First-principles data

LiIn$_2$PTe$_2$ (space group I-4m2) (temperature: 300) was studied in Boltzmann equation in PET-MAD, on a structure that the potential relaxed and DFT didn't, where its mean lattice thermal conductivity at 300 K by the Boltzmann equation in a learned potential equals 8.47 W/(m K), its lattice thermal conductivity in its best direction at 300 K by the Boltzmann equation in a learned potential equals 10.83 W/(m K), its lattice thermal conductivity in its worst direction at 300 K by the Boltzmann equation in a learned potential equals 3.75 W/(m K), its ratio of the best direction's lattice thermal conductivity to the worst's at 300 K by the Boltzmann equation in a learned potential equals 2.89, its mean lattice thermal conductivity with one isotope of each element at 300 K by the Boltzmann equation in a learned potential equals 8.73 W/(m K) and its mean width of the phonons, as a share of their frequency, at 300 K by the Boltzmann equation in a learned potential equals 1.08 %.
CrWO$_4$ (space group C2/m) (temperature: 300) was studied in r2SCAN, where its share of the heat-carrying phonons' scattering that is by four-phonon collisions at 300 K by the Boltzmann equation in r2SCAN equals 2.6 % and its free path beyond which half of the heat is carried at 300 K by the Boltzmann equation in r2SCAN equals 82.8 nm.
Within HSE06, NaLiTe (space group Pnma) is found to have a theoretical least direct gap of 3.23 eV.
Tb3HfS6 (space group P21/m) was studied in r2SCAN+rVV10, where its density equals 6.88 g/cm³, its energy above competing phases equals 42 meV/atom and its states at Fermi level equals 0.26 per eV per atom.
Ba$_9$Zr$_8$SnO$_{27}$ (space group P-31m) was studied in HSE06, where its theoretical band gap equals 4.90 eV.
Within r2SCAN, KHf$_2$Pt$_2$BiSb$_2$ (space group P3m1) is found to have a bulk modulus of 58 GPa.
Within HSE06, AgRuO$_4$ (space group I4$_1$/a) is found to have a theoretical band gap of 0.49 eV.
epsilon-Ag$_3$Sn was studied in r2SCAN+rVV10, where its volume equals 18.4 Å³ per atom. In experiments on it, the volume is 18.49 Å³/atom (diffraction).
CsMo$_3$S$_3$ (space group P6$_3$/m) was studied in optB86b-vdW, where its density equals 5.25 g/cm³ and its energy above competing phases equals -56 meV/atom.
Within HSE06, KCa$_2$CuV$_2$O$_8$ (space group P-1) is found to have a magnetic moment of 0.00 μB per atom.
The (310) surface of Pb5SeS4 (space group I4/m) was studied in r2SCAN, where its ionization energy equals 4.64 eV.
SiC$_2$ (space group Pbam) was studied in r2SCAN+rVV10, where its contrast of the reflectance between polarisations at 1064 nm equals 89 points.
wurtzite BeS (space group P63mc) (temperature: 300) was studied in r2SCAN, where its lattice thermal conductivity in its best direction at 300 K by the Boltzmann equation in r2SCAN equals 121.03 W/(m K), its mean lattice thermal conductivity with one isotope of each element at 300 K by the Boltzmann equation in r2SCAN equals 128.04 W/(m K), its share of the heat-carrying phonons' scattering that is by four-phonon collisions at 300 K by the Boltzmann equation in r2SCAN equals 4.5 %, its free path beyond which half of the heat is carried at 300 K by the Boltzmann equation in r2SCAN equals 149.3 nm, its lattice thermal conductivity along a at 300 K by the Boltzmann equation in r2SCAN equals 121.03 W/(m K) and its lattice thermal conductivity along b at 300 K by the Boltzmann equation in r2SCAN equals 121.03 W/(m K).
Within r2SCAN, NaSb$_3$Te$_2$ (space group P-3m1) is found to have a formation energy of -0.28 eV per atom.
Within r2SCAN, MgRhIn (space group I4mm) is found to have a density of 7.74 g/cm³, an energy above competing phases of 81 meV/atom, a cohesive energy of 3.62 eV/atom and a states at Fermi level of 0.36 per eV per atom.
V2O3(SeO3)2 (space group P21/c) was studied in r2SCAN, where its volume equals 13.4 Å³ per atom. As measured, it has a volume of 13.23 Å³/atom (293 K, diffraction).
Within r2SCAN, WSi$_2$N$_4$ (space group P-6m2) is found to have an electronic permittivity by r2SCAN of 6.03.
Na$_2$Li$_2$BaBi$_2$ (space group R-3m) was studied in HSE06+D3, where its volume equals 27.1 Å³ per atom.
MoSeS (space group P63mc) (carriers: holes) was studied in PBEsol, with the gap widened to HSE06's, where its electronic permittivity with the gap widened to HSE06's equals 12.4 and its static permittivity with the gap widened to HSE06's equals 12.7.
Within HSE06, with r2SCAN's spin-orbit correction, CsGeCl$_3$ (space group P2$_1$/c) is found to have a theoretical band gap in the photodiode of 4.17 eV.
LiHf2S4 (space group Fd-3m) was studied in r2SCAN+rVV10, where its volume equals 20.4 Å³ per atom.
Within r2SCAN, Ho$_6$WN$_6$F$_6$ (space group R-3) is found to have a formation energy of -2.71 eV per atom.
CsCuHfTe$_3$ (space group Cmcm) was studied in r2SCAN+rVV10, where its formation energy equals -0.93 eV per atom.
Ba$_3$W$_2$O$_9$ (space group R-3c) was studied in HSE06, where its theoretical band gap equals 5.02 eV.
GeSiSe$_3$ (space group C2/m) was studied in Kwant, on bands from HSE06 with spin-orbit coupling, where its peak forward tunnelling current equals 0.0 log₁₀ of A/cm², its tunnelling resistance at zero bias equals -1.9 log₁₀ of Ω cm² and its tunnelling current at a reverse bias of 0.3 V equals 3 log₁₀ of A/cm².
Within HSE06, BaLa$_2$Au$_2$ZnSb$_4$ (space group I-42d) is found to have a theoretical band gap of 0.19 eV.
Within r2SCAN, SrGdTiVO6 (space group P21) (remark: the magnetic order is undecided) is found to have a largest atomic moment of 6.86 μB, a magnetisation of 0.50 T and a lead of parallel spins over the best other order of -13 meV per magnetic atom.
Mg$_2$GeS$_4$ (space group Cmcm) was studied in r2SCAN, where its bulk modulus equals 29 GPa.
Within r2SCAN+rVV10, MnAlSi (space group I4mm) is found to have a formation energy of -0.32 eV per atom.
VReS4 (space group Pmma) (temperature: 300) was studied in Boltzmann equation in r2SCAN+rVV10, where its mean lattice thermal conductivity in r2SCAN with dispersion forces at 300 K equals 46.7 W/(m K), its lattice thermal conductivity in its worst direction at 300 K by the Boltzmann equation in r2SCAN equals 3.13 W/(m K), its ratio of the best direction's lattice thermal conductivity to the worst's at 300 K by the Boltzmann equation in r2SCAN equals 25.95, its mean width of the phonons, as a share of their frequency, at 300 K by the Boltzmann equation in r2SCAN equals 0.25 % and its share of the lattice thermal conductivity that is tunnelling between modes at 300 K by the Boltzmann equation in r2SCAN equals 0.19 %.
RbTlEr$_4$Ta$_2$W$_4$O$_{24}$ (space group P2) was studied in PBE0, where its volume equals 13.3 Å³ per atom.
Within r2SCAN, HBO$_2$ (space group Cc) is found to have a static dielectric constant of 6.1. In the lab, HBO2 (II, P21/c) shows a static permittivity of 4.21 (ceramic, microwave frequency, cold sintered, 94.5% dense).